Computed values

intermetallic Sc2MoAl3 (R-3m) | r2SCAN meta-GGA (remark: the magnetic order is undecided) | maximum local magnetic moment 0.21 μB | volume magnetization μ0M 0.00 T | magnitude of the spin polarization at the Fermi level 0.00 % | FM stabilisation energy against the most favourable competing order -2 meV per magnetic atom
sodium lanthanum molybdenum oxide Na3LaMo4O12 (Im-3) | r2SCAN meta-GGA | maximum local magnetic moment 0.78 μB | volume magnetization μ0M 0.00 T | magnitude of the spin polarization at the Fermi level 25 % | FM stabilisation energy against the most favourable competing order 24 meV per magnetic atom
calcium cobalt boride Ca2Co14B (P4_2/mnm) | r2SCAN meta-GGA | maximum local magnetic moment 2.00 μB | volume magnetization μ0M 1.27 T | magnitude of the spin polarization at the Fermi level 46 % | FM stabilisation energy against the most favourable competing order 46 meV per magnetic atom
intermetallic FeCo4Pt4 (C2/m) | r2SCAN meta-GGA | maximum local magnetic moment 3.23 μB | volume magnetization μ0M 1.19 T | magnitude of the spin polarization at the Fermi level 46 % | FM stabilisation energy against the most favourable competing order 26 meV per magnetic atom
iron silicide Fe3Si (P6_3/mmc) | r2SCAN meta-GGA | maximum local magnetic moment 2.51 μB | volume magnetization μ0M 1.82 T | magnitude of the spin polarization at the Fermi level 17 % | FM stabilisation energy against the most favourable competing order 51 meV per magnetic atom; vs experimental value: Fe3Si (Fm-3m): ordered moment 1.2 μB (for Fe), saturation magnetisation 1.24 T
Gd2Th2UO10 (Immm) | r2SCAN meta-GGA | maximum local magnetic moment 6.87 μB | volume magnetization μ0M 0.00 T | FM stabilisation energy against the most favourable competing order -1 meV per magnetic atom
Ni3CoTe8 (P2/m) | r2SCAN meta-GGA (remark: the magnetic order is undecided) | maximum local magnetic moment 1.27 μB | volume magnetization μ0M 0.00 T | magnitude of the spin polarization at the Fermi level 0.00 %
Rb3CrSe4 (Pnma) | r2SCAN+rVV10 | maximum local magnetic moment 1.36 μB | volume magnetization μ0M 0.04 T | FM stabilisation energy against the most favourable competing order 9 meV per magnetic atom
Cr4GaB4 (P-4m2) | r2SCAN meta-GGA | maximum local magnetic moment 1.05 μB | volume magnetization μ0M 0.00 T | magnitude of the spin polarization at the Fermi level 0.00 % | FM stabilisation energy against the most favourable competing order -16 meV per magnetic atom
intermetallic CoNi2 (P-3m1) | r2SCAN meta-GGA | maximum local magnetic moment 1.99 μB | volume magnetization μ0M 1.22 T | magnitude of the spin polarization at the Fermi level 72 % | FM stabilisation energy against the most favourable competing order 29 meV per magnetic atom
GdTa3O9 (P21/m) | r2SCAN meta-GGA (remark: the magnetic order is undecided) | maximum local magnetic moment 6.89 μB | volume magnetization μ0M 0.00 T | FM stabilisation energy against the most favourable competing order 0.0 meV per magnetic atom
intermetallic Pa2CuAu3 (Fmmm) | r2SCAN meta-GGA (remark: the magnetic order is undecided) | maximum local magnetic moment 0.86 μB | volume magnetization μ0M 0.00 T | magnitude of the spin polarization at the Fermi level 5 % | FM stabilisation energy against the most favourable competing order -6 meV per magnetic atom
V2Sb2O7 (P21/c) | r2SCAN+U (remark: the magnetic order is undecided) | maximum local magnetic moment 0.70 μB | volume magnetization μ0M 0.00 T | FM stabilisation energy against the most favourable competing order -1 meV per magnetic atom
MnPaU3N8 (I4mm) | r2SCAN meta-GGA | maximum local magnetic moment 2.45 μB | volume magnetization μ0M 0.07 T
Nb3Fe3Al2 (R-3m) | r2SCAN meta-GGA | maximum local magnetic moment 2.46 μB | volume magnetization μ0M 0.00 T | magnitude of the spin polarization at the Fermi level 0.00 % | FM stabilisation energy against the most favourable competing order -58 meV per magnetic atom
half-Heusler TiRhSn | r2SCAN meta-GGA | maximum local magnetic moment 0.66 μB | volume magnetization μ0M 0.20 T | magnitude of the spin polarization at the Fermi level 84 % | FM stabilisation energy against the most favourable competing order 32 meV per magnetic atom
Y23Fe8SbO48 (P1) | r2SCANh (remark: the magnetic order is undecided) | maximum local magnetic moment 3.73 μB | volume magnetization μ0M 0.33 T
CaFe15InSi15O48 (P1) | r2SCAN+U (remark: the magnetic order is undecided) | maximum local magnetic moment 3.93 μB | volume magnetization μ0M 0.00 T
intermetallic FePtAl (P6_3/mmc) | r2SCAN meta-GGA | maximum local magnetic moment 3.10 μB | volume magnetization μ0M 0.83 T | magnitude of the spin polarization at the Fermi level 38 % | FM stabilisation energy against the most favourable competing order 37 meV per magnetic atom
yttrium tantalum carbide Y4Ta3C7 (R-3m) | r2SCAN meta-GGA (remark: the magnetic order is undecided) | maximum local magnetic moment 0.42 μB | volume magnetization μ0M 0.03 T | magnitude of the spin polarization at the Fermi level 12 % | FM stabilisation energy against the most favourable competing order 0.0 meV per magnetic atom
intermetallic Fe7Au (P4/mmm) | r2SCAN meta-GGA | maximum local magnetic moment 3.08 μB | volume magnetization μ0M 0.00 T | magnitude of the spin polarization at the Fermi level 0.00 % | FM stabilisation energy against the most favourable competing order -5 meV per magnetic atom
Bi2Ni5Co4S8 (C2/m) | r2SCAN+rVV10 | maximum local magnetic moment 1.27 μB | volume magnetization μ0M 0.23 T | magnitude of the spin polarization at the Fermi level 20 % | FM stabilisation energy against the most favourable competing order 12 meV per magnetic atom
actinium copper oxide Ac2CuO4 (I4/mmm) | r2SCAN meta-GGA | maximum local magnetic moment 0.51 μB | volume magnetization μ0M 0.00 T | FM stabilisation energy against the most favourable competing order -72 meV per magnetic atom
magnesium zirconium vanadium oxide Mg2ZrV2O6 (Pnma) | r2SCAN+U | maximum local magnetic moment 2.11 μB | volume magnetization μ0M 0.00 T | FM stabilisation energy against the most favourable competing order -170.3 meV per magnetic atom